Computed values

trigonal Fe3SSe2 (P3m1) by SevenNet-l3i5 (machine-learned potential) -> volume per atom 17.4 Å^3/atom
orthorhombic ScBa2TaO6 (Amm2) by AM05 (remark: doubtful: it includes the strain energy of another functional's geometry) -> E_f -3.11 eV per atom
cubic PdPtCu6 (Fm-3m) by DFT-PBE -> cell parameter a 7.447 angstrom, density ρ 10.98 g cm⁻³, mean nearest-neighbour (NN) spacing 2.633 angstrom
wurtzite boron nitride, +0.8% (10-10) biaxial strain by HSE06@PBE -> computed smallest valence-to-conduction band gap at the same k-point 9.922 eV [lab value: BN (hexagonal (layered), P63/mmc): smallest direct gap 6.42 eV (film, 300 K, photocurrent excitation spectroscopy)]
MgPdTe4 (P21/c), +1% biaxial strain in the (010) plane by DFT-r2SCAN -> D(E) averaged from about 0.4 eV below to about 0.4 eV above EF 0.430 states/eV per atom
tetragonal HfZr2TiO8 (P-42m), at a pressure of 7.5 GPa by DFT-PBEsol -> volume per atom 10.4 Å^3/atom
SnGeO2 (P4/nmm), +4.5% biaxial strain in the (001) plane by DFT (LDA) -> lowest zone-centre optic mode frequency (negative when imaginary) -102.8 cm^-1
tetragonal Ba2ScNbO6 (P4/mmm) by DFT-PBE -> computed bandgap 0.52 eV
tetragonal SiWS5 (I4mm) by DFT-PBEsol -> D(E) averaged from about 0.2 eV below to about 0.2 eV above EF 0.453 states/eV per atom
Nb2VN3 (Immm) by DFT-PBEsol -> magnetic moment 0.15 μB per atom
orthorhombic GeTi2VO8 (Cmm2) by revPBE -> magnetic moment 0.08 μB per atom
monoclinic Na4SnO3 (Cc), -2.4% biaxial (100) strain at constant perpendicular cell length by DFT-r2SCAN -> hole eff. mass (directional harmonic avg.) 1.975 m_0, strain energy per atom 5.785 meV per atom, mean in-plane normal stress in the tension-positive convention -2.465 GPa
tetragonal Zr2Ge2SeO (P4mm) by MACE-MPA-0 (machine-learned potential) -> lowest zone-centre optic mode frequency (negative when imaginary) -218.1 cm^-1
monoclinic CoPtFe2 (P2/m) by WC -> D(E) averaged from about 0.2 eV below to about 0.2 eV above EF 1.026 states/eV per atom, mean Fermi speed 2.697 10⁵ m/s, spin polarisation near the Fermi level -62.77 %, maximum site-projected spin moment 2.793 μ_B
rhombohedral PbSnCl4 (R-3m) by MACE-MPA-0 (machine-learned potential) -> stiffness matrix element C44 17.59 GPa
orthorhombic lead zirconate (Amm2), -1.6% (001) biaxial strain by DFT-r2SCAN -> hole eff. mass (directional harmonic avg.) 0.592 m_0, mean in-plane normal stress in the tension-positive convention -4.503 GPa